Calculated properties

Compound	Space group	Functional	Volume [Å³/atom]	measured
potassium triniobate	Cmcm, #63	r2SCAN	15	volume 14.91 Å³/atom (diffraction)
Si3C	I-42d	HSE06+D3	14	-
Bi3NbV2O12	P-4, #81	r2SCAN	13	-
YZr12C8O8	R-3m, #166	r2SCAN	14	-
KC3ON4H	C2/c	PBE0	13	-
full-Heusler Co2CrAl	-	r2SCAN	11	-
PrFeGe2	P-1, #2	r2SCAN	20	-
HgGeTeO6	P312, #149	r2SCAN+rVV10	12	-
tantala	Pmmn, #59	r2SCAN	14	Ta2O5 (Pmmm): volume 12.73 Å³/atom (diffraction)
FeNiPt2	P4/mmm	r2SCAN	14	-
Ti2TaAu2B4	P2_1/m, #11	r2SCAN	12	-
Hg3Pd2Ir3Te6	Cmcm, #63	PBEsol	23	-
Ba2PtTiO6	Fm-3m, #225	r2SCAN+rVV10	13	-
CaRhH3	Pm-3m, #221	r2SCAN	10	-
Ba2CuTeO6	I4/mmm	r2SCAN+U	14	Ba2CuTeO6 (I4/m): volume 13.50 Å³/atom (diffraction)
Sc4Co7Ge	P-3m1, #164	r2SCAN	14	-
Sr7PbCu16O24	Pmmm	r2SCAN+U	13	-
Ta3AlC	Cmcm, #63	r2SCAN	15	-
Co3Ga	P6_3/mmc, #194	r2SCAN	11	-
Hf8Tl2Al2N5	P-3m1, #164	PBEsol	15	-
Ag3Hg(AsO4)Te	P2_13, #198	r2SCAN	17	-
CaGd2ThS6	Pmn2_1, #31	r2SCAN	23	-
CoSbSe	Pbca	r2SCAN+rVV10	18	-
Y2C2Te	C2/m, #12	r2SCAN	20	-
ordered AgSe0.5S0.5	I-42d, #122	r2SCAN	24	-
CaZn7Co15GaS32	R3m, #160	r2SCAN	16	-
HgCdTe2	I-42d	r2SCAN+rVV10	35	-
Er6MnAl5O18	P-1, #2	r2SCAN0	10	-
Ga2AlSe2S2	P-3m1, #164	r2SCAN+rVV10	22	-
Rh7In3	C2/m	r2SCAN	15	-
PtTi9O20	I-4, #82	r2SCAN	12	-
Zn2Al2Se5	Cmc2_1, #36	r2SCAN	24	-